Simulation summary

- PbSe in Cmcm, orthorhombic: rev-vdW-DF2 V/N 29 Å³/atom [observed: PbSe (Fm-3m): volume = 28.67 Å³/atom (298 K, diffraction)]
- ordered Ga₀.₅Al₀.₅Sb₀.₂₅As₀.₇₅ in P3m1, trigonal: GFN1-xTB (tight binding) V/N 24 Å³/atom
- Ba₂CdO₃ in I4/mmm, tetragonal: PBEsol V/N 18 Å³/atom
- IrGe in Pnma, at 3 GPa: PET-OMAD-S (machine-learned potential) V/N 15 Å³/atom [observed: IrGe (Pnma) at ambient pressure: volume = 15.37 Å³/atom (diffraction)]
- LiMoPO in Pmma, orthorhombic, -1.2% equibiaxial strain in (100): PBEsol V/N 14 Å³/atom
- ordered Sr₀.₅Ca₀.₅AuPb in P3̄m1, trigonal: OFR2 V/N 26 Å³/atom
- C₇H₅BrO₂ in P2₁, monoclinic: r2SCAN+D3(BJ) V/N 11 Å³/atom
- Ag₂CdGeSSe₃ in Amm2, orthorhombic: PET-OMAD-S (machine-learned potential) V/N 25 Å³/atom
- pyrochlore-type La₂Zr₂O₇: vdW-DF-cx V/N 14 Å³/atom [observed: volume = 14.26 Å³/atom (diffraction)]
- cubic spinel CdIn₂O₄, under an applied pressure of 4 GPa: PET-MAD-S 1.6+D3(BJ) (machine-learned potential) V/N 13 Å³/atom [observed: CdIn2O4 (Fd-3m) at ambient pressure: volume = 13.75 Å³/atom (diffraction)]
- La4BiS7 in P-4m2, at 4 GPa: PET-OMat-S (machine-learned potential) V/N 23 Å³/atom
- HfRh₄In₂Si in P4/mmm, tetragonal: HSE06 V/N 16 Å³/atom
- ordered Zn₀.₄Cd₀.₂Hg₀.₄Se₀.₄Te₀.₆ in P1, triclinic, Cm ordering, 54% unlike pairs: PBEsol V/N 29 Å³/atom
- C₁₈H₁₀F₂N₂O₄ in P1̄, triclinic, under an applied pressure of 2 GPa: LDA V/N 9 Å³/atom [observed: C18H10F2N2O4 (P-1) at ambient pressure: volume = 10.92 Å³/atom (293 K, diffraction)]
- Li₂CaNb₂O₇ in I4/mmm, tetragonal: SCAN V/N 12 Å³/atom
- HfZr₂TaSe₈ in P2/m, monoclinic, +0.8% uniaxial strain parallel to [100]: r2SCAN+D3(BJ) V/N 25 Å³/atom
- C₂Cl₁₆Si₆ in P1̄, triclinic, under an applied pressure of 1.5 GPa: rVV10 V/N 22 Å³/atom
- VCoNi₂Si₈ in R3̄m, rhombohedral, under an applied pressure of 6 GPa: PET-OMat-S (machine-learned potential) V/N 13 Å³/atom
- ZrAu₃ in Pmmn, orthorhombic: r2SCAN+SOC V/N 18 Å³/atom
- pyrochlore La₂Sn₂O₇, -1% uniaxial strain parallel to [001]: r²SCAN V/N 14 Å³/atom
- Co₃CuIn₄ in P3m1, trigonal: r2SCAN+rVV10 V/N 18 Å³/atom
- Cs₄HfO₄ in C2/m, monoclinic: PBEsol V/N 25 Å³/atom
- tetragonal Sr₂NiWO₆: CHGNet 0.3.0 (machine-learned potential) V/N 13 Å³/atom [observed: volume = 12.22 Å³/atom (diffraction)]
- ZrCoZn5 in P4/mmm, -2.4% biaxial strain in the (001) plane: r²SCAN V/N 15 Å³/atom